Simulation summary

ordered Si$_{0.5}$Sn$_{0.25}$Ge$_{0.25}$ (No. 9) (+2% axial strain along [001] at fixed cross-section) was studied in HSEsol, where its theoretical minimum direct band gap equals 0.986 eV, its strain energy equals 4.484 meV atom⁻¹ and its longitudinal stress in uniaxial tension (+) or compression (−) equals 3.017 GPa.
Ti$_{5}$Cu (No. 65) was studied in LDA (remark: doubtful: it includes the strain energy of another functional's geometry), where its ΔH$_{f}$ equals 0.05 eV/atom.
Within PBEsol, MgCuGaSe$_{3}$ (No. 8) (remark: doubtful: the gap is so narrow that the bands may be inverted) is found to have a m$_{e}$* of 0.07 m_0.
V$_{2}$O$_{5}$ (No. 2) (12 GPa) was studied in PBEsol, where its mean atomic volume equals 11.0 A^3/atom. In experiments on V2O5 (Pmmn) at ambient pressure, the volume is 12.65 Å³/atom (diffraction).
Within LDA, ordered HfTe$_{0.75}$Se$_{0.25}$ (No. 5) (remark: doubtful: it includes the strain energy of another functional's geometry) is found to have a ΔH$_{f}$ of -0.78 eV/atom.
Within r²SCAN, RhPt$_{3}$B$_{4}$ (No. 21) is found to have a ΔH$_{f}$ of -0.19 eV/atom.
Within PET-MAD-S 1.6 (machine-learned potential), V$_{7}$Cr (No. 139) (biaxial ε$_{∥}$ = +1.5%, (001) plane) is found to have a mean atomic volume of 13.3 A^3/atom.
Within r2SCAN-L, W3Fe5 (P4/mmm) is found to have a mean atomic volume of 13.1 A^3/atom.
MgHgPb$_{2}$As$_{3}$P (No. 1) was studied in PET-OMAD-S+D3(BJ) (machine-learned potential), where its Hill shear modulus equals 17.52 GPa, its E$_{Hill}$ equals 46.97 GPa, its Hill-averaged Poisson ratio equals 0.341, its polycrystalline longitudinal elastic wave velocity v$_{l}$ equals 3.268 km s⁻¹, its aggregate shear-wave velocity V$_{S}$ equals 1.607 km s⁻¹ and its θ$_{D}$^el equals 178.2 K.
2H-SiC (No. 186) (biaxial ε$_{∥}$ = +0.8%, (11$\bar{2}$0) plane) was studied in r2SCAN0, where its theoretical band gap E$_{g}$ equals 4.07 eV. Experiment gives unstrained SiC (2H, P63mc) a band gap of 3.2 eV.
Within HSE06, Cs$_{2}$Ga$_{2}$BrCl$_{5}$ (No. 1) (biaxial ε$_{∥}$ = +1%, (001) plane) is found to have a theoretical band gap E$_{g}$ of 4.78 eV.
Within MS1, MgTiRhAl (No. 216) is found to have a mean atomic volume of 15.2 A^3/atom.